Simulation summary

ordered Sn0.5Ge0.5Se0.5Te0.5 [#160], -3% biaxial strain in the (0001) plane | BEEF-vdW | mean atomic volume 29.9 Å^3/atom
La2AgP2O [C2/m] | r2SCAN meta-GGA | mean atomic volume 21.2 Å^3/atom
Al2AsSb [P-4m2], -1.2% biaxial strain in the (001) plane | HSE06 hybrid DFT | mean atomic volume 25.6 Å^3/atom
InCa3N [#221] | r²SCAN+D3(BJ) | mean atomic volume 23.6 Å^3/atom
AlAu2Zn [#123] | rMS-RPBEl | mean atomic volume 15.8 Å^3/atom
AlMo2 [#140] | r²SCAN+rVV10 | mean atomic volume 15.3 Å^3/atom
ZnCuYLa [#216] | GGA-PBEsol | mean atomic volume 22.7 Å^3/atom
Sc2ZrN [Immm] | rev-vdW-DF2 | mean atomic volume 18.0 Å^3/atom
NbTiC [#8] | r²SCAN+SOC | mean atomic volume 13.6 Å^3/atom
Pd9InSn2 [P-3m1] | HSE06 hybrid DFT | mean atomic volume 16.0 Å^3/atom
Al2TlIn2Sb5 [#44] | GGA-PBEsol | mean atomic volume 32.7 Å^3/atom
NiRh2Ta [#123] | r2SCAN meta-GGA | mean atomic volume 13.7 Å^3/atom
Pb2CoZnO2Se2 [P3m1] | GGA-PBEsol (remark: not the ground state) | mean atomic volume 19.8 Å^3/atom
AlB2-type ZrB2 | TM | mean atomic volume 10.1 Å^3/atom; vs experimental value: volume 10.18 Å³/atom (diffraction)
ordered Cd0.5Hg0.5S0.25Se0.25Te0.5 [#35] | GGA-PBEsol | mean atomic volume 30.4 Å^3/atom
PbSnRh10 [#12] | r²SCAN+rVV10 | mean atomic volume 14.7 Å^3/atom
L10 PdCo | GGA-PBEsol | mean atomic volume 12.7 Å^3/atom
MoTa4Hf [#2] | N12 | mean atomic volume 17.8 Å^3/atom
ordered Si0.5Sn0.5 [#8] | HSEsol | mean atomic volume 26.2 Å^3/atom
sphalerite (ZnS), +1% uniaxial strain along [001] | PET-MAD-S 1.6 (machine-learned potential) | mean atomic volume 19.6 Å^3/atom; vs experimental value: unstrained ZnS (F-43m): volume 20.51 Å³/atom (diffraction)
ordered GaP0.4As0.6 [#160] | r²SCAN+rVV10 | mean atomic volume 21.5 Å^3/atom
KAsF6 [R-3], -3% uniaxial strain along [0001] | PET-OMat-S (machine-learned potential) | mean atomic volume 15.1 Å^3/atom; vs experimental value: unstrained KAsF6 (R-3): volume 14.17 Å³/atom (291 K, diffraction)
BiTlNa2I4Br2 [#1] | r2SCAN meta-GGA | mean atomic volume 39.6 Å^3/atom
MgLi2GeS4 [#82] | r2SCAN meta-GGA | mean atomic volume 20.9 Å^3/atom
Sn3TeS3Se2 [P3m1] | optB88-vdW | mean atomic volume 26.5 Å^3/atom
BiTlLi2Br6 [#148] | DFT-LDA | mean atomic volume 30.4 Å^3/atom
In2GaAlP4 [Amm2] | GGA-PBEsol | mean atomic volume 22.7 Å^3/atom
ordered InSe0.75S0.25 [#160], +1% uniaxial strain along [11-20] | MACE-MPA-0+D3(BJ) (machine-learned potential) | mean atomic volume 29.6 Å^3/atom
SnSi5 [I-4m2], at 4.5 GPa | BEEF-vdW | mean atomic volume 21.5 Å^3/atom
chalcopyrite SnZnN2 | optB88-vdW | mean atomic volume 14.1 Å^3/atom
Nb3Hf2TiC3 [#146] | r2SCAN meta-GGA | mean atomic volume 14.6 Å^3/atom
Al3Li2NiY3 [#189] | r²SCAN+rVV10 | mean atomic volume 20.0 Å^3/atom